| Crystal | Symmetry | System | experiment | Theory | Remark | Result |
|---|---|---|---|---|---|---|
| (10-10) InTi6Sb2 surface | P-62m | 12.5 Å thick film | - | r2SCAN | - | E_surf 1.68 J/m^2 |
| Zn4Pd3AgBa2 | C222 | - | - | r²SCAN+SOC | doubtful: it includes the strain energy of another functional's geometry | E_f -0.44 eV per atom |
| (11-20) In3Pd4Mg2 surface | P-3m1 | 6.8 Å thick film | - | SevenNet-0 (machine-learned potential) | - | E_surf 0.70 J/m^2 |
| Ni2VTiSi4 | I4/mmm | - | - | MACE-MPA-0 (machine-learned potential) | - | E_f -0.47 eV per atom |
| ZnS2C2O6F6 | R-3 | freestanding sheet, 2-layer stack | - | rVV10 | doubtful | hole conductivity effective mass (directional harmonic mean) 1.935 m_e |
| BiSn3Rh4Sr2 | P-4m2 | neutral Sr vacancy (V_{Sr}), 30-atom host supercell | - | PBEsol | - | electronic density of states near the Fermi level (within about 0.4 eV) 0.571 states/eV per atom |
| W2Zr2C3 | R-3m | - | - | PBEsol | - | lowest zone-centre optic mode frequency (negative when imaginary) 80.03 cm-1 |
| In2Te | C2/m | - | - | r2SCAN | - | calculated energy gap 0.00 eV |
| NaAg3S2 | Fd-3m | Ni substituting for Ag, 1 in 12 | - | BLYP | doubtful: it includes the strain energy of another functional's geometry | substitution energy 0.53 eV |
| Sn2ZrHf2S10 | Cm | - | - | SevenNet-0+D3(BJ) (machine-learned potential) | - | isotropic shear modulus μ (Hill approximation) 20.24 GPa; VRH-averaged elastic modulus E 51.40 GPa; ν (Hill average) 0.270 |
| ordered Mg0.2Zn0.8Zr | P4/mmm | - | - | PBEsol | - | electronic density of states near the Fermi level (within about 0.2 eV) 0.429 states/eV per atom |
| CuAg3F8 | R-3m | - | - | r2SCAN | - | a-axis lattice constant 7.428 Å; c-axis length 9.523 Å |
| Heusler InAg2Tm | - | - | volume = 20.24 Å³/atom (diffraction) | PET-OMat-S (machine-learned potential) | - | mean atomic volume 20.9 Å³ per atom |
| La2Fe2GeSi | P4mm | neutral Fe-on-Ge antisite, 24-atom cell | - | HISS | - | spin polarization around the Fermi energy -33.54 %; highest spin moment of any atom 3.162 Bohr magnetons |
| Mg5HfAg4 | P4/mmm | - | - | r2SCAN | - | mean atomic volume 18.7 Å³ per atom |
| NiTeS2 | R-3m | - | - | PBEsol | - | mean atomic volume 19.1 Å³ per atom |
| HfSSe | C2/m | freestanding sheet, 5-layer stack | - | LDA | - | ionization energy 5.98 eV |
| Mg2Pb3S4Se | R-3m | - | - | PET-MAD-S 1.6 (machine-learned potential) | - | mean atomic volume 23.5 Å³ per atom |
| Zr5SnSb2 | C2/c | In substituting for Sn, 1 in 4 | - | AM05 | - | electronic density of states near the Fermi level (within about 0.4 eV) 0.793 states/eV per atom |
| MnV2O4 | I41/amd | Cu substituting for Mn, 1 in 4 | - | HSE06 | not the ground state | total spin moment ms of the cell 30 Bohr magnetons; highest spin moment of any atom 4.532 Bohr magnetons |
| SrCuF4 | I4/mcm | - | - | HSE06 | doubtful | calculated largest spacing between adjacent energy levels near the Fermi level 5.251 eV |
| Pt3TiSSe7 | Cm | neutral Pt vacancy (V_{Pt}) (site 2 of 3), 24-atom host supercell | - | HSE06+D3(BJ) | - | calculated energy gap between occupied and unoccupied states 0.000 eV |
| Zn2Cd2S3Se | R3m | - | - | r²SCAN-L | - | calculated largest spacing between adjacent energy levels near the Fermi level 0.805 eV; calculated energy gap between occupied and unoccupied states 0.805 eV |
| Ga2AlPSb2 | P1 | neutral Al-on-Ga antisite (site 3 of 4), 36-atom cell | - | M06-SX | - | calculated largest spacing between adjacent energy levels near the Fermi level 0.997 eV; calculated energy gap between occupied and unoccupied states 0.997 eV |